First-principles data

Cs2AgAuCl6 (space group P4/mmm) by HSEsol → max. atomic moment 0.20 μ_B, μ_0M 0.00 T
LuPtAl₂ (space group Cmcm) by PBE → ρ 9.53 g/cc, energy above the lowest-energy combination of other phases -24 meV/atom, cohesive energy 5.12 eV atom⁻¹, total DOS at the Fermi energy 0.36 per eV per atom
Ba₂Ni₅As₇ (space group P4̄m2) by r2SCAN → ρ 6.38 g/cc, cohesive energy 3.94 eV atom⁻¹, total DOS at the Fermi energy 0.58 per eV per atom
Mn(PF₆)F (space group Imma) by r²SCAN+U → E_form -2.85 eV atom⁻¹
FeF2 (space group C2/m) by HSE06 → HSE06 band gap reduction on ferromagnetic spin alignment 0.18 eV, HSE06 electronic gap with all magnetic moments aligned parallel 3.33 eV
Li₃Eu₄As₃F₂ (space group R3m) by r2SCAN (remark: the magnetic order is undecided) → max. atomic moment 6.87 μ_B, μ_0M 1.31 T, unsigned degree of spin polarisation at E_F 100 %, energy by which FM order is favored over the best competing order 1 meV per magnetic atom
Mg₂BeN₂ (space group P2₁/c) by r2SCAN → E_form -0.90 eV atom⁻¹
Cs3ThO3I (space group P63/m) by r2SCAN → net spin moment 0.00 μ_B/atom
NaFe₃O₅ (space group Pnnm) by r²SCAN+U → net spin moment 0.00 μ_B/atom
SbAsO₄ (space group P2₁/m) by PBE → mean atomic volume 16.8 Å³ per atom; vs observed: volume 14.65 Å³/atom (diffraction)
KNa₅O₃ (space group P2₁/m) by PBE → bulk modulus B_0 25 GPa
LiPO₃ (space group P4₁22) by r2SCAN → E_form -2.43 eV atom⁻¹; vs observed: LiPO3 (monoclinic, P2/c): formation enthalpy -1254.8 kJ/mol (298 K)
SrCeF₆ (space group Fm3̄m) by r2SCAN → net spin moment 0.00 μ_B/atom
ScGeF₅ (space group Ama2) by r²SCAN+rVV10 → ρ 3.22 g/cc, cohesive energy 5.17 eV atom⁻¹
K3Ni2PdF9 (space group P4/mmm) by r²SCAN+U → mean atomic volume 13.8 Å³ per atom
perovskite SrHfS₃ by DD-r²SCANH with spin-orbit coupling → DD-r2SCANH minimum direct gap minus fundamental gap 0.00 eV
Cs₂Mn₂V₃O₁₁ (space group Cm) by r²SCAN+U → ρ 3.50 g/cc, energy above the lowest-energy combination of other phases 82 meV/atom
CaPtCd₂ (space group Cmcm) by r2SCAN → bulk modulus B_0 69 GPa
NaOsMoO₆ (space group P3) by r²SCAN+U → max. atomic moment 1.22 μ_B, μ_0M 0.00 T, energy by which FM order is favored over the best competing order -19 meV per magnetic atom
Pr2NiO4 (space group I4/mmm) by r²SCAN+U → E_form -2.93 eV atom⁻¹
GaHCl₂ (space group P1̄) by r²SCAN+rVV10 → calculated E_g 5.13 eV
La₂NiTcO₆ (space group P2₁/c) by r²SCAN+U → max. atomic moment 1.64 μ_B, μ_0M 0.00 T, energy by which FM order is favored over the best competing order -105 meV per magnetic atom
Rh₂B₃ (space group C2/m), without spin polarization by r2SCAN → ρ 8.12 g/cc, cohesive energy 6.08 eV atom⁻¹, total DOS at the Fermi energy 0.348 per eV per atom
Li₆CuFe₂O₁₀ (space group C2/m) by r²SCAN+U → ρ 3.78 g/cc, energy above the lowest-energy combination of other phases 85 meV/atom
CaTeO₃ (space group P4₁) by r2SCAN → net spin moment 0.00 μ_B/atom
Zr₂TiBi₃ (space group P6₃/mmc) by r2SCAN → E_form -0.36 eV atom⁻¹
Y₂CuO₄ (space group Cmce) by r2SCAN → mean atomic volume 12.5 Å³ per atom
AuSeCl (space group P2₁/m) by HSE06+D3 → E_form -0.17 eV atom⁻¹
As₄S₄·2H₂O (space group C2) by r²SCAN+D4 → E_form -0.49 eV atom⁻¹
MgMn2P2 (space group P-3m1) by r²SCAN+rVV10 → E_form -0.64 eV atom⁻¹
BiMn5Te8 (space group P3m1) by r²SCAN+rVV10 → net spin moment 0.00 μ_B/atom
AgAuI2 (space group P-42m) by r²SCAN+rVV10 → E_form -0.14 eV atom⁻¹